DFT results

Ti₂TaNbCo₄Al₄ (Cm, No. 8), under biaxial strain of +3% in the (001) plane | PET-OMat-S (machine-learned potential) | cell volume per atom 14.6 Å^3/atom
C4H5IN2O (P-1) | PBE0-1/3 | calculated energy band gap 6.04 eV
LuAuSi (P6̄m2, No. 187), +0.75% strain applied along the [0001] axis | DFT-r2SCAN | a 4.274 angstrom | unit-cell edge length c 7.259 angstrom | density ρ 11.57 g cm⁻³ | average nearest-neighbour interatomic distance 2.652 angstrom | smallest first-neighbour distance of lutetium 2.918 angstrom | maximum first-shell Lu–neighbour separation r_max 3.629 angstrom [experimental value: unstrained LuAuSi (P-6m2): a = 4.267 Å (single crystal, single-crystal diffractometry)]
CdTiSO₆ (P3̄1c, No. 163) | DD-RSH-CAM | calculated direct band gap 5.536 eV
magnesium aluminate (R3m, No. 160), -3.6% strain applied along the [112̄0] axis | DFT-HSE06 | electron effective mass m* 0.43 m_0
Co2Sn3 (P-3m1) | SevenNet-0 (machine-learned potential) | ΔEf -0.02 eV per atom
La₆TiNbBi₁₀ (P3̄1m, No. 162), under biaxial strain of -1% in the (0001) plane | DFT-PBEsol | density of states within about 0.4 eV of the Fermi energy 0.568 states/eV per atom | average in-plane stress (tensile positive) -1.151 GPa
CdI2-type tin diselenide, under biaxial strain of +0.75% in the (101̄0) plane | rev-vdW-DF2 (remark: doubtful: the gap is so narrow that the bands may be inverted) | hole effective mass mh* harmonically averaged over directions 0.629 m_0
RhSnTe (P21/c), +3% biaxial strain in the (010) plane | DFT-HSE06 | a 6.876 angstrom | lattice parameter b 6.502 angstrom | unit-cell edge length c 6.969 angstrom | density ρ 8.376 g cm⁻³ | average nearest-neighbour interatomic distance 2.633 angstrom | smallest first-neighbour distance of tellurium 2.684 angstrom
La4Ni6Au2SiGe7 (I-42m), +1% biaxial strain in the (001) plane | DFT-r2SCAN | density of states within about 0.4 eV of the Fermi energy 0.533 states/eV per atom | ΔE vs. the undeformed cell 1.776 meV/atom | average in-plane stress (tensile positive) 1.583 GPa
Li₃MgO (Pm3̄m, No. 221) | OFR2 | density of states within about 0.2 eV of the Fermi energy 0.459 states/eV per atom
CaCrCoC2 (I-4m2), spins parallel | DFT-PBEsol | cell volume per atom 12.0 Å^3/atom
SnSSe (Pm) | r²SCAN+D3(BJ) (remark: doubtful) | electron effective mass m* 0.48 m_0
Pb₅SnZnSe₇ (R3m, No. 160) | DFT-r2SCAN | a 4.253 angstrom | unit-cell edge length c 74.59 angstrom | density ρ 7.558 g cm⁻³ | average nearest-neighbour interatomic distance 2.916 angstrom | smallest first-neighbour distance of selenium 2.665 angstrom | maximum first-shell Se–neighbour separation r_max 3.247 angstrom
La₃Ni₂S₆ (I4/mmm, No. 139) | HSEsol | density of states within about 0.4 eV of the Fermi energy 0.165 states/eV per atom
C₈H₄N₂S₂ (P2₁/c, No. 14), at 6 GPa | SG4 | hole effective mass mh* harmonically averaged over directions 1.686 m_0
BaRhBiO₆ (P3̄1m, No. 162) | DFT-PBEsol | density of states within about 0.4 eV of the Fermi energy 0.335 states/eV per atom | ΔE relative to the P312 configuration 4.001 meV/atom
NaCl-type indium arsenide | DFT-PBEsol | density of states within about 0.2 eV of the Fermi energy 0.566 states/eV per atom | average electron speed at the Fermi level 8.433 10⁵ m/s
ZrTiSn₂Se₂ (P4mm, No. 99) | DFT-PBEsol | cell volume per atom 20.5 Å^3/atom
GdHgGa (P6₃/mmc, No. 194) | SevenNet-l3i5 (machine-learned potential) | ΔEf -0.53 eV per atom
Ca2BO3F (R-3c) | PET-OMat-S (machine-learned potential) | cell volume per atom 22.5 Å^3/atom
TiCoCuAl (F-43m) | DFT-PBEsol | B0 173 GPa
Cd2HgZnSe4 (Imm2) | DFT-HSE06 | ΔEf -0.66 eV per atom
TaRuCoGa (F4̄3m, No. 216), under biaxial strain of -2% in the (111) plane | PET-OMat-S (machine-learned potential) | ΔE vs. the undeformed cell 13.35 meV/atom | average in-plane stress (tensile positive) -7.706 GPa
C₂ZnN₂ (I4̄2d, No. 122) | HSE06+D3 (remark: doubtful) | hole effective mass mh* harmonically averaged over directions 4.792 m_0
Ag₃CuSe₂ (R3̄m, No. 166) | DFT-r2SCAN | calculated energy band gap 1.46 eV
Cs₂K₂ZnBi₂ (R3̄m, No. 166) | PET-OMat-S (machine-learned potential) | B0 9 GPa
MgPd₆Al (P4/mmm, No. 123) | DFT-r2SCAN | density ρ 9.641 g cm⁻³ | average nearest-neighbour interatomic distance 2.724 angstrom | a 3.929 angstrom | unit-cell edge length c 7.697 angstrom | mean Al-site bond distance (CN = 12) 2.730 angstrom
mixed-valence perovskite CsAuBr₃ | revTPSS | hole effective mass mh* harmonically averaged over directions 0.184 m_0
Ca₃MgO₁₂ (C2, No. 5) | DFT-HSE06 | calculated direct band gap 4.737 eV | median photon energy hν for optical transitions 12.40 eV
C₄H₆N₆O₃ (C2/c, No. 15) | r²SCAN+D3(BJ) | cell volume per atom 9.4 Å^3/atom [experimental value: volume = 9.76 Å³/atom (100 K, diffraction)]
Mg₄ZnCdSe₆ (C2, No. 5) | DFT-r2SCAN | cell volume per atom 20.7 Å^3/atom